With SevenNet-l3i5 (machine-learned potential), we obtain for LaY₂Co₄Pb₂ (No. 12) a volume of 20.7 Å³ per atom. With HSE06+D3, we obtain for Ge2H8N2 (P21/c) (at 2 GPa) a volume of 9.7 Å³ per atom. With GAM, we obtain for Ti₂Pt₂SiGe (No. 11) (external pressure of 8 GPa) a volume of 14.4 Å³ per atom. Calculations on CsSnI₂Br perovskite (No. 123) with PBEsol yield a volume of 43.7 Å³ per atom. With rev-vdW-DF2, we obtain for CdI2-type SnSe₂ (-0.75% isotropic strain within the (101̄0) plane) a volume of 26.0 Å³ per atom. Measurements on unstrained SnSe2 (P-3m1) find a volume of 25.73 Å³/atom (diffraction). Calculations on BeHg₃Te₄ (No. 115) with r2SCAN yield a volume of 32.0 Å³ per atom. Calculations on Sb6S2Se2Te5 (C2/m) with r²SCAN+D3(BJ) yield a volume of 30.0 Å³ per atom. Calculations on Y₄Co₃Zn (No. 25) with r2SCAN (remark: doubtful: it relaxed to a cell whose proportions differ from the given one's by over 8%) yield a volume of 21.7 Å³ per atom.